Benchmark for barite-type PbCrO4

### Volume
| source | value | notes |
|---|---|---|
| PBEsol+U | 15.04 Å³/atom | calculated |
| r2SCAN | 14.69 Å³/atom | calculated |
| PBEsol | 15.09 Å³/atom | calculated |
| SevenNet-0 (machine-learned potential) | 16.25 Å³/atom | calculated |
| r²SCAN+rVV10 | 13.97 Å³/atom | calculated |
| lab | 14.40 Å³/atom | diffraction |

### Density
| source | value | notes |
|---|---|---|
| r²SCAN+rVV10 | 6.4 g/cm³ | calculated |
| PBEsol | 5.928 g/cm³ | calculated |
| r2SCAN | 6.09 g/cm³ | calculated |
| lab | 6.21 g/cm³ | orthorhombic |